Calculated properties

| formula | symmetry | case | experiment | functional | remark | result |
|---|---|---|---|---|---|---|
| orthorhombic perovskite BaO3Ti | - | -1.2% (001) biaxial strain | BaO3Ti (Amm2): a = 3.986, b = 5.674, c = 5.69 Å (diffraction, on the paper's own axes); unstrained BaO3Ti (phase not stated): density 6.017 g/cm³ (annealed commercial powder, X-ray diffraction) | DFT (PBEsol) | - | unit cell dimension a 3.914 Å; lattice parameter b 5.616 Å; lattice parameter c 5.744 Å; density 6.135 g/cm³; ⟨dNN⟩ 2.067 Å; minimum distance from O to its nearest neighbors 1.867 Å |
| BiSb3Se2Te4 | - | nanosheet, in-plane uniaxial ε = +1.6%, ⊥ shortest lattice translation | - | DFT (PBEsol) | - | unit cell dimension a 4.160 Å; lattice parameter b 7.356 Å; ⟨dNN⟩ 2.968 Å; vertical distance between the top and bottom atoms 7.041 Å; minimum distance from Se to its nearest neighbors 2.987 Å; longest center-to-vertex distance in the Se coordination polyhedron 3.044 Å |
| C5GeSn6 | P3m1 | external pressure of 4 GPa | - | DFT-LDA | - | unit cell dimension a 3.547 Å; lattice parameter c 18.32 Å; density 7.029 g/cm³; ⟨dNN⟩ 2.184 Å; minimum distance from C to its nearest neighbors 2.146 Å; longest center-to-vertex distance in the C coordination polyhedron 2.165 Å |
| B2FeIr2Mo | Pmn2_1 | +2% (010) biaxial strain | - | DFT (PBEsol) | - | unit cell dimension a 3.402 Å; lattice parameter b 5.932 Å; lattice parameter c 6.791 Å; density 13.52 g/cm³; ⟨dNN⟩ 2.262 Å; minimum distance from Ir to its nearest neighbors 2.152 Å |
| Al2Hf2O7 | C2/m | - | - | r2SCAN meta-GGA | doubtful | unit cell dimension a 7.487 Å |
| Ca3Fe2O8Ti | P2_1 | - | - | PBE+U | - | unit cell dimension a 5.557 Å; lattice parameter b 5.520 Å; lattice parameter c 11.27 Å; conventional-cell β 90.00 deg |
| anti-NiAs-type NNb | - | +0.8% (0001) biaxial strain | unstrained NNb (δ (NNb II), hexagonal, P63/mmc): a = 2.968, c = 5.535 Å (X-ray powder diffraction); unstrained NNb (δ, cubic, B1 (rock-salt), Fm-3m): density 8.47 g/cm³ (calculated from X-ray lattice constants) | DFT (PBE) | - | unit cell dimension a 3.006 Å; lattice parameter c 5.545 Å; density 8.184 g/cm³; ⟨dNN⟩ 2.221 Å; minimum distance from Nb to its nearest neighbors 2.221 Å; longest center-to-vertex distance in the Nb coordination polyhedron 2.221 Å |
| CsPbSnI5 | Fmmm | +1% uniaxial strain along [010] | - | DFT (PBE) | - | unit cell dimension a 12.94 Å; lattice parameter b 13.08 Å; lattice parameter c 16.95 Å; density 5.065 g/cm³; ⟨dNN⟩ 3.220 Å; minimum distance from Cs to its nearest neighbors 4.042 Å |